DFT results

[DFT-HSE06] MgAl2O4 spinel (No. 227), uniaxial strain ∥ [110]: +1%: calculated band gap = 7.1 eV
[mBEEF] Pb3HfTi2O9 (lead hafnium titanium oxide) (No. 99) (remark: doubtful: it relaxed to a cell whose proportions differ from the given one's by over 8%): effective mass of electrons = 1.08 m0
[DFT-PBEsol] Bi2O2Se (No. 139), under 5 GPa: compression modulus = 112 GPa
[optB88-vdW] TiNbTa4C6 (titanium niobium tantalum carbide) (No. 12): atomic volume = 11 A^3/atom
[DFT (LDA)] TlAsSe2 (No. 160): calculated band gap = 0.2 eV
[SCAN0] tetragonal LaSeF: calculated band gap = 3.0 eV [measured: band gap 2.2 eV]
[MACE-MPA-0 (machine-learned potential)] intermetallic Rh3PtGa2 (No. 10) (remark: without LO-TO splitting): maximum zone-center phonon frequency (no LO-TO splitting) = 222 cm^-1
[PET-OMat-S (machine-learned potential)] MnHgS2 (Pmc21) (remark: not the ground state): compression modulus = 54 GPa